GW (G0W0@r2SCAN) gives Ra2IBrF2 (P4mm) (start: r²SCAN) a computed bandgap of 6.85 eV. DFT (r2SCAN) gives RbBa3Ge4 (rubidium barium germanide) (Pmm2) an enthalpy of formation of -0.56 eV atom⁻¹. DFT (r2SCAN) predicts that tetragonal rutile vanadium dioxide has an enthalpy of formation of -2.62 eV atom⁻¹. Measurements on it find a formation enthalpy of -713 kJ/mol, or -2.46 eV/atom (tetragonal). r2SCAN+U gives Ba2NiWO6 (barium nickel tungstate) (Fm-3m) a theoretical density of 7.70 g/cm^3 and an energy above the lowest-energy combination of other phases of -31 meV/atom. hybrid DFT (HSE06) predicts that GaSCl (Pnma) has a computed smallest direct gap of 4.23 eV. DFT (r2SCAN) gives W2NiB2 (tungsten nickel boride) (Immm) a net spin moment of 0.00 μB per atom. DFT (r2SCAN) gives ScRu2Si2 (I4/mmm) a net spin moment of 0.00 μB per atom. DFT (r2SCAN) predicts that Cs2LiGaF6 (cesium lithium gallium fluoride) (P4/nmm) has a theoretical density of 4.79 g/cm^3 and a cohesive energy (E_coh) of 4.14 eV atom⁻¹. DFT (r2SCAN) gives Y2MgCu2 (P4/mbm) a theoretical density of 5.07 g/cm^3, an energy above the lowest-energy combination of other phases of -13 meV/atom, a cohesive energy (E_coh) of 3.78 eV atom⁻¹ and a density of states at the Fermi level of 1.07 per eV per atom. r2SCAN+rVV10 predicts that Ba3Pt4Sb2 (barium platinum antimonide) (P-62m) has an optical transmission window width above the lowest-energy plasmon of 0.00 eV, an energy width of the hyperbolic regime of 0.00 eV, a CIELAB chroma of 5, a L* of 74, a redness (a*) of -4 and a color coordinate b* of 4. linear response in PBEsol gives La2Th (I4/mmm) a λe-ph of 0.72. hybrid DFT (HSE06) predicts that RbSbO3 (Pm-3m) has a volume per atom of 12.9 Å³ per atom. hybrid DFT (HSE06) predicts that Ra2ZnF6 (radium zinc fluoride) (Fm-3m) has a net spin moment of 0.00 μB per atom. r2SCAN+D4 predicts that Zn(OH)2 (zinc hydroxide) (Cmc21) has a computed smallest direct gap of 2.91 eV. Boltzmann equation in r2SCAN predicts that BiSbO3 (P21/c) (temperature: 300) has an average lattice thermal conductivity at room temperature from the Boltzmann transport equation with r2SCAN of 1.43 W/m-K. r2SCAN+rVV10 with independent particles and HSE06's gap predicts that KNa3BaP2 (R3m) has an IPA optical dielectric constant of 6.93, a difference in optical absorption threshold between polarizations of 0.01 eV and an absorption coefficient at 589 nm of 7.39 per μm. rev-vdW-DF2 gives YO2H2Br (P21/m) a volume per atom of 12.7 Å³ per atom. DFT (r2SCAN) gives Cu3S2 (P63/mmc) an enthalpy of formation of -0.23 eV atom⁻¹. DFT (r2SCAN) gives CaNiCuSi2 (I-4m2) a theoretical density of 4.67 g/cm^3, an energy above the lowest-energy combination of other phases of 19 meV/atom, a cohesive energy (E_coh) of 4.52 eV atom⁻¹ and a density of states at the Fermi level of 0.48 per eV per atom. r2SCAN+rVV10 predicts that YCuS2 (yttrium copper sulfide) (P3m1) has a volume per atom of 20.0 Å³ per atom. As measured, YCuS2 (Pnma) has a volume of 21.06 Å³/atom (diffraction). r2SCAN+D4 gives CdAlCl4 (cadmium aluminum chloride) (P-1) a theoretical density of 2.83 g/cm^3 and an energy above the lowest-energy combination of other phases of 0 meV/atom. r2SCAN+D4 gives SiH (Pnma) a smallest energy separation to the next band among states near the valence band maximum of 0.00 eV, a lowest hole effective mass in any crystal direction of 0.17 m0, a vertical energy spacing from the valence band edge to the next band below of 0.01 eV and an electron effective mass averaged in the layer plane of 0.26 m0. r2SCAN, of the electrons alone predicts that Rb2NiTe2 (Immm) has a refractive index of 2.534 and a Δn of 1.125. a calculation of effective masses (r2SCAN on HSE06's structure, without spin-orbit coupling) predicts that Sr2BiTaO6 (P21/c) has a lowest hole effective mass in any crystal direction of 0.48 m0, an effective hole mass mh* along the direction of largest mass of 0.73 m0, a vertical energy spacing from the valence band edge to the next band below of 0.00 eV, a minimum interband spacing to the next-higher band over near-edge electron states of 0.23 eV, a smallest energy separation to the next band among states near the valence band maximum of 0.00 eV and an abs(Ec↑ − Ec↓) of 0.00 eV.